## MgLi5Mn3Ni3 (Imm2)
DFT-HSE06 results
volume: 14.2 A^3/atom

## Cd3MgSeTe3 (Amm2, #38)
MACE-MPA-0 (machine-learned potential) results
bulk modulus: 35 GPa

## Ba2CuPt (R3m, #160), under biaxial strain of -1.5% in the (0001) plane
DFT (LDA) results
volume: 32.6 A^3/atom

## β-Li3O4Ta (C2/c, #15), +1% [001] uniaxial strain
DFT-HSE06 results
longest center-to-vertex distance in the O coordination polyhedron: 2.254 angstrom
mean lateral strain ε_lat: -0.314 %

## cubic HfO3Pb
DFT-r2SCAN results
formation energy per atom: -2.83 eV per atom

## Ti8Co7Ir (I4/mmm), at 16 GPa
DFT-HSE06 results
net magnetization: 0.44 μB/atom

## CuLu3Se7Si (P6_3, #173)
PET-MAD-S 1.6+D3(BJ) (machine-learned potential) results
formation energy per atom: -1.44 eV per atom

## P4ScZr (P6/mmm, #191)
WC results
remark: doubtful: it includes the strain energy of another functional's geometry
formation energy per atom: -0.51 eV per atom

## Al2MgO6Sn (R3, #146)
DFT-PBEsol results
volume: 9.8 A^3/atom

## NiTa5 (P4/mmm, #123)
DFT-PBEsol results
bulk modulus: 212 GPa

## BaGe3Te4 (Pm, #6), under biaxial strain of +0.75% in the (100) plane
TASK results
average electron effective mass: 0.35 m0

## Mn3Pd5 (P4/mmm), spins ferromagnetic
revTPSS results
net magnetization: 1.73 μB/atom

## Pt3Si (C2/m), -1% biaxial strain in the (100) plane
PET-OMat-S (machine-learned potential) results
volume: 15.1 A^3/atom

## SSe2 (P2_1, #4)
HSE06+D3 results
remark: doubtful: it relaxed to a cell whose proportions differ from the given one's by over 8%
volume: 29.9 A^3/atom

## F6MnTl (R-3, #148)
TASK results
net magnetization: 0.50 μB/atom

## Hf2SSe5Sn (P3m1, #156)
GW (G₀W₀@HSE06) results
theoretical VBM–CBM gap: 1.34 eV

## C3H5N3O8 (Cmc2_1, #36), at p = 4 GPa
rVV10 results
remark: doubtful
m_h* (harmonic average over directions): 4.595 m0

## CoMoSi (Pnma, #62)
DFT-PBEsol results
formation energy per atom: -0.55 eV per atom

## AlGaLaZn2 (Imm2, #44), biaxially strained by +1% in the (001) plane, cell otherwise fixed
MACE-MPA-0 (machine-learned potential) results
energy relative to the unstrained structure: 1.867 meV per atom
average in-plane normal stress (+ tensile, − compressive): 1.460 GPa

## Cd3N2 (R-3c, #167)
DFT-PBEsol results
formation energy per atom: 0.50 eV per atom
measured: Cd3N2 (anti-Tl2O3 type, Ia-3): formation enthalpy = 162 kJ/mol

## BaTaO2 (C2/m)
DFT-HSE06 results
remark: doubtful: it includes the strain energy of another functional's geometry
formation energy per atom: -1.76 eV per atom

## BiO7SbSi2 (C2, #5)
vdW-DF-cx results
theoretical min. direct gap: 2.016 eV

## Au4Mo (C2/m, #12), under biaxial strain of +2% in the (010) plane
DFT-r2SCAN results
net magnetization: 0.00 μB/atom

## HfO8P2Sr (P-3, #147)
DFT-PBEsol results
m_h* (harmonic average over directions): 2.122 m0
optical transition energy (median): 10.64 eV

## Pt2SSe5Ta (P3m1, #156)
BEEF-vdW results
remark: doubtful: it relaxed to a cell whose proportions differ from the given one's by over 8%
formation energy per atom: -0.46 eV per atom

## AgAuCuSn2 (P3m1, #156)
RPA@r²SCAN results
remark: doubtful: it includes the strain energy of another functional's geometry
formation energy per atom: 0.10 eV per atom

## InNi6 (R-3, #148)
DFT-HSE06 results
remark: doubtful: the cell isn't fully relaxed
theoretical VBM–CBM gap: 0.00 eV

## Ag2CdS2SeSnTe (Cm, #8)
DFT-HSE06 results
volume: 27.7 A^3/atom

## indium beta-alumina (Al11InO17), under biaxial strain of +1% in the (10-10) plane
DFT-r2SCAN results
frequency of the lowest Γ-point optical mode (negative values denote imaginary frequencies): 38.03 cm^-1
average ε_∞: 3.068
directionally averaged long-wavelength refractive index: 1.752

## corundum-type Mg4Ta2O9 (P-3c1), +1.5% biaxial strain in the (0001) plane
MACE-MPA-0 (machine-learned potential) results
volume: 11.4 A^3/atom
measured: unstrained Mg4Ta2O9 (P-3c1): volume = 10.82 Å³/atom (diffraction)

## Zn7Zr6 (R-3m, #166)
TASK results
electronic density of states near the Fermi level (within about 0.4 eV): 0.775 states/eV per atom

## KTlCa2Br6 (R3)
SCAN results
average electron effective mass: 0.77 m0